Computed values

Within PET-MAD-S 1.6 (machine-learned potential), Cs₃GaF₆ (R3̄) (remark: without LO-TO splitting) is found to have a highest-frequency Γ mode without LO–TO splitting of 518 cm⁻¹.
Within PET-OMat-S (machine-learned potential), Co₂NiGa₃ (P4/mmm) (remark: without LO-TO splitting) is found to have a highest-frequency Γ mode without LO–TO splitting of 234 cm⁻¹.
InGa3N2Sb2 (Cm) was studied in DFT (PBEsol) (remark: without LO-TO splitting), where its highest-frequency Γ mode without LO–TO splitting equals 540 cm⁻¹.
Within rVV10, Ca2FeO3Br (P4/nmm) (remark: not the ground state; without LO-TO splitting) is found to have a highest-frequency Γ mode without LO–TO splitting of 599 cm⁻¹.
wolframite-type FeMoO₄ was studied in PET-OMat-S (machine-learned potential) (remark: without LO-TO splitting), where its highest-frequency Γ mode without LO–TO splitting equals 797 cm⁻¹. As measured, FeMoO4 (C2/m) has a highest zone-centre phonon of 926 cm⁻¹ (nanostructure, Raman).
Within MACE-MPA-0 (machine-learned potential), Ca2CdAsBi (Cmc21) (remark: without LO-TO splitting) is found to have a highest-frequency Γ mode without LO–TO splitting of 193 cm⁻¹.
BiInS₃ (Pnma) was studied in PET-MAD-S 1.6 (machine-learned potential) (remark: without LO-TO splitting), where its highest-frequency Γ mode without LO–TO splitting equals 319 cm⁻¹.
BeTl₂SiTe₄ (I4̄2m) was studied in DFT (PBEsol) (remark: without LO-TO splitting), where its highest-frequency Γ mode without LO–TO splitting equals 428 cm⁻¹.
FeCoHfSi₂ (I4̄m2) was studied in PET-OMat-S (machine-learned potential) (remark: without LO-TO splitting), where its highest-frequency Γ mode without LO–TO splitting equals 498 cm⁻¹.
Within DFT (PBEsol), Co₂PtNiCu₄ (P3m1) (remark: without LO-TO splitting) is found to have a highest-frequency Γ mode without LO–TO splitting of 282 cm⁻¹.
Cr₃Pd₂ (I4/mmm) was studied in DFT (PBEsol) (remark: without LO-TO splitting), where its highest-frequency Γ mode without LO–TO splitting equals 325 cm⁻¹.
Within DFT (PBEsol), Ta₇Ir₆ (R3̄m) (remark: without LO-TO splitting) is found to have a highest-frequency Γ mode without LO–TO splitting of 264 cm⁻¹.
Within DFT (PBEsol), Pt6Ni5P (Immm) (remark: without LO-TO splitting) is found to have a highest-frequency Γ mode without LO–TO splitting of 277 cm⁻¹.
WMoS₂Se₂ (Pmc2₁) was studied in PET-OMat-S+D3(BJ) (machine-learned potential) (remark: without LO-TO splitting), where its highest-frequency Γ mode without LO–TO splitting equals 425 cm⁻¹.
Nb₂WSi₂ (P4/mbm) was studied in DFT (PBEsol) (remark: without LO-TO splitting), where its highest-frequency Γ mode without LO–TO splitting equals 475 cm⁻¹.
Within DFT (PBEsol), SrSn2Te3 (P-3m1) (remark: without LO-TO splitting) is found to have a highest-frequency Γ mode without LO–TO splitting of 141 cm⁻¹.